Calculations on Ti2TaPd3Ge3 (Amm2) with PET-OMAD-S (machine-learned potential) yield a cell volume per atom of 15.3 A^3/atom. Calculations on ordered Ba0.5Sr0.5O (Pbcm) (2:2 superlattice) with r2SCAN yield an average distance d_avg from Sr to the 6 nearest atoms of 2.606 Å. Calculations on Ba3Lu4O9 (R32) (+1.8% shear strain between [11-20] and [1-100]) with HSE06 yield a theoretical lowest direct bandgap of 4.699 eV. When unstrained Ba3Lu4O9 (R3) is measured, the band gap is 5.64 eV (powder, diffuse reflectance). Calculations on Ti4AuZnC2 (P-6m2) with HISS (remark: doubtful: the average over energy may be far from the value at the Fermi level itself, and can even change the other way) yield a mean density of states in a window of roughly ±0.2 eV centred on E_F of 0.444 states/eV per atom. Calculations on CsTlCu2Br3Cl (P1) with HSE06 yield a formation energy of -1.04 eV atom⁻¹. Calculations on Ga3InN3As (P3m1) with HSE06 (remark: without LO-TO splitting) yield a maximum zone-center phonon frequency (no LO-TO splitting) of 720 cm-1. Calculations on indium(III) arsenate (InAsO4) (Cmcm) with HSE06 yield a theoretical E_gap of 3.52 eV. With HSEsol, we obtain for HfZrInAl (P4mm) a cell volume per atom of 19.8 A^3/atom. With LDA, we obtain for YAuSi (P6_3mc) (remark: doubtful: it relaxed to a cell whose proportions differ from the given one's by over 8%) a mean density of states in a window of roughly ±0.2 eV centred on E_F of 0.532 states/eV per atom. Calculations on ZnHfN2 (I-42d) with PET-OMat-S (machine-learned potential) yield a cell volume per atom of 13.8 A^3/atom. With HSE06, we obtain for LaYPdZn (F-43m) an elastic stiffness c44 of 15.45 GPa, a Voigt-Reuss-Hill Poisson ratio ν_VRH of 0.368, a longitudinal sound velocity v_l (polycrystalline) of 3.672 km s⁻¹, a polycrystalline transverse sound velocity of 1.677 km s⁻¹ and a Debye temperature (elastic) of 194.5 K. With r2SCAN, we obtain for Sn2PbSi (I-42d) (under uniaxial strain of +1% in the [110] direction) a cell volume per atom of 32.4 A^3/atom.